compound & space group & system & functional & remark & volume [Å³/atom] & expt. \\
\hline
MnTiO4 & Cmmm & +2.4% biaxial strain in the (100) plane & DFT (LDA) & - & 9.9 & - \\
B3N2P & Cm, monoclinic & - & DFT (PBEsol) & - & 7.6 & - \\
BiTe & R-3m & +2.25% biaxial strain in the (0001) plane & GFN1-xTB (tight binding) & doubtful: it relaxed to a cell whose proportions differ from the given one's by over 8% & 28.1 & unstrained BiTe (P-3m1): volume 33.89 Å³/atom (diffraction) \\
PdFe & P-3m1, trigonal & - & DFT (PBEsol) & - & 13.3 & - \\
B3Al2As5 & C2 & - & MACE-MPA-0 (machine-learned potential) & - & 17.3 & - \\
Sn4Ge4SeTe7 & Cm, monoclinic & - & DFT (PBEsol) & - & 28.4 & - \\
ordered Zr0.5Ti0.5Si & Pmn2_1, orthorhombic & - & DFT (PBE) & - & 16.4 & - \\
NbRuRhCo & Pmmm, orthorhombic & +3% biaxial strain in the (001) plane & DFT (PBEsol) & - & 13.8 & - \\
ordered Ga0.625Al0.375Se & P3m1, trigonal & - & PET-OMAD-S+D3(BJ) (machine-learned potential) & - & 23.0 & - \\
D022 VNi3 & I4/mmm, tetragonal & -0.5% uniaxial strain along [001] & MEAM (force field) & - & 12.0 & unstrained VNi3 (I4/mmm): volume 11.14 Å³/atom (diffraction) \\
marcasite-type RuAs2 & Pnnm & at 8 GPa & DFT (PBE) & - & 16.5 & RuAs2 (Pnnm) at ambient pressure: volume 16.61 Å³/atom (diffraction) \\
YRh2Si2 & I4/mmm, tetragonal & - & DFT (r2SCAN) & - & 16.3 & - \\
ReW2O9 & P-3m1, trigonal & -3% uniaxial strain along [11-20] & DFT (PBE) & - & 13.8 & - \\
anti-CdI2-type argentous oxide & - & -1% uniaxial strain along [11-20] & DFT (PBE) & - & 14.7 & unstrained Ag2O (Pn-3m): volume 17.98 Å³/atom (diffraction) \\
NbO2 & I41/a & +1.5% biaxial strain in the (001) plane & MACE-MPA-0 (machine-learned potential) & - & 12.4 & - \\
NaMgAs & P4/nmm, tetragonal & - & revPBE & - & 24.1 & volume 23.18 Å³/atom (diffraction) \\
Y3Sc2AlN6 & Cm, monoclinic & - & DFT (r2SCAN) & - & 12.7 & - \\
ordered Sn0.375Si0.125Ge0.5 & P-43m, cubic & +1.2% biaxial strain in the (001) plane & GFN1-xTB (tight binding) & - & 26.9 & - \\
Pt2Bi & P4/nmm, tetragonal & - & PET-OMAD-S (machine-learned potential) & - & 19.2 & - \\
silicon (Si) & - & - & DFT (PBEsol) & - & 20.1 & volume 20.02 Å³/atom (298 K, diffraction) \\
Ag5CuGaSn & Pmm2, orthorhombic & at 5 GPa & PET-OMat-S (machine-learned potential) & - & 16.8 & - \\
jimboite (Mn3B2O6) & - & - & PBE+U & - & 10.8 & volume 10.44 Å³/atom (diffraction) \\
cubic disodium tungstate & - & -4.5% uniaxial strain along [111] & DFT (r2SCAN) & - & 13.2 & unstrained Na2WO4 (Fd-3m): volume 13.59 Å³/atom (298 K, diffraction) \\
GeSi3 & R3m & - & DFT (PBEsol) & - & 20.6 & - \\
carbon (C) & Fd-3m, cubic & +3% biaxial strain in the (110) plane & DFT (r2SCAN) & - & 6.0 & unstrained C (Fd-3m): volume 5.67 Å³/atom (diffraction) \\
Cd2Zn & P63/mmc & at 6 GPa & DFT (r2SCAN) & - & 18.2 & - \\
MgTiNi2Bi2 & R3m & -2% biaxial strain in the (0001) plane & PET-MAD-S 1.6 (machine-learned potential) & - & 18.5 & - \\
cubic perovskite calcium titanium oxide & - & - & DFT (PBE) & - & 11.8 & CaTiO3 (Pnma): volume 11.17 Å³/atom (298 K, diffraction) \\
zinc-blende aluminum nitride & - & - & DFT (r2SCAN) & - & 10.5 & AlN (P63mc): volume 10.43 Å³/atom (diffraction) \\
NbWO5 & I4mm, tetragonal & - & DFT (PBEsol) & - & 18.3 & - \\
γ-germanium monotelluride & Pnma, orthorhombic & - & DFT (LDA) & - & 26.0 & GeTe (Fm-3m): volume 26.81 Å³/atom (diffraction) \\
ZrWC2 & P-6m2, hexagonal & +1.2% biaxial strain in the (0001) plane & DFT (r2SCAN) & - & 12.0 & - \\